Calculated properties

[r2SCAN] Te, (10-11) film, about 10 Å thick, with Se for the outermost Te: ionization energy = 5.15 eV
[PET-OMat-S+D3(BJ) (machine-learned potential)] rhombohedral WSTe in R3m, No. 160, two-dimensional crystal, 1-layer: formation energy = -0.34 eV/atom
[LDA] Zn3SiSe in P3m1: density of states within about 0.2 eV of the Fermi level = 0.172 states/eV per atom
[LDA] cubic Au3Ag in Pm-3m, No. 221: density = 17.61 g/cm³, mean distance to the nearest neighbour = 2.856 Å, lattice constant a = 4.039 Å, mean distance from Ag to its 12 nearest neighbours = 2.856 Å, mean distance from Au to its 12 nearest neighbours = 2.856 Å
[PBE+D3(BJ)] β-silicon nitride, H_{i}^0 defect, 28-atom supercell, N-rich conditions (remark: doubtful: it includes the strain energy of another functional's geometry): formation energy = 3.70 eV
[PBE+D3(BJ)] MgZnSe2 in R3m, (11-20) surface, 6.1 Å film: ionization energy = 5.82 eV
[HSE06] monoclinic GaInS3 in C2/m, No. 12, (100) facet, 8.0-Å-thick slab: theoretical smallest direct gap = 2.777 eV; vs expt.: bulk GaInS3 (P61): band gap 2.73 eV (imaging spectroscopic ellipsometry)
[PBE] Ru3Rh4 in C2/m, (100) surface, 4.5 Å film: mean distance to the nearest neighbour = 2.535 Å, distance between the film's outermost nuclei = 3.399 Å, shortest distance between two atoms = 2.509 Å
[PBE] NaYF4, (11-20) film, about 8 Å thick ({110} on the underlying cubic axes), with Tl for the outermost Y: ionization energy = 7.71 eV
[PBEsol] monoclinic ordered GaP0.5As0.5 in Cm, No. 8, H_{i}^0 defect, -0.75% biaxial strain in the (11-20) plane (cubic {110}), 36-atom supercell: largest shift of a host atom = 0.472 Å
[PBE] orthorhombic Pb4TaSc in F222, No. 22: density of states within about 0.4 eV of the Fermi level = 0.598 states/eV per atom
[PBE] zinc-blende gallium(III) nitride, (110) facet, 9.5-Å-thick slab: ionization energy = 5.64 eV; vs expt.: GaN (P63mc): ionisation energy 7.5 eV (p-type; sum of electron affinity and band gap)
[rev-vdW-DF2] monoclinic Sn2PbBaF8 in C2/m, No. 12, two-dimensional crystal, 1-layer: ionization energy = 6.25 eV
[LDA] ZnTe in I-4m2, under -1.2% of biaxial strain in the (001) plane: theoretical widest gap near the Fermi level = 1.130 eV, theoretical gap between filled and empty levels = 1.130 eV; vs expt.: unstrained ZnTe (cubic, F-43m): band gap 2.26 eV (300 K)
[r2SCAN] orthorhombic CoTiSi4 in Amm2, No. 38, (010) facet, 6.9-Å-thick slab: surface energy = 1.29 J/m2
[r2SCAN] orthorhombic InScYN3 in Imm2, No. 44, (010) facet, 9.4-Å-thick slab: surface energy = 1.06 J/m2
[PBEsol] Mg3Zn2O5 in C2/m: lattice constant a = 9.942 Å, lattice constant b = 2.998 Å, lattice constant c = 7.329 Å
[AM05] cubic AlPdHf in F-43m, No. 216, (110) facet, 4.3-Å-thick slab (remark: doubtful: it includes the strain energy of another functional's geometry): surface energy = 1.82 J/m2
[PBE+D3] trigonal AlGa2P2As in P3m1, No. 156: hole mass (harmonic mean over directions) = 0.233 m_e
[GFN1-xTB (tight binding)] Pt3SeS5, two-dimensional crystal (remark: doubtful: the cell and its end members may not have kept one structure): energy of mixing from PtSe2 and PtS2 as such sheets = -4.125 meV/atom
[LDA] CaZrAl2Pb2 in I4mm, (100) surface, 8.5 Å film: surface energy = 1.04 J/m2
[PBEsol] monoclinic Cu2AgNi in P2_1/m, No. 11, (010) facet, 4.0-Å-thick slab (remark: doubtful): density of states within about 0.2 eV of the Fermi level = 0.717 states/eV per atom
[MACE-MPA-0+D3(BJ) (machine-learned potential)] Ba3Si6N2O12 in P-3: formation energy = -2.92 eV/atom
[PBEsol] orthorhombic ordered Hf0.5Zr0.5O2 in Pmmn, No. 59, (010) facet, 7.1-Å-thick slab: surface energy = 1.15 J/m2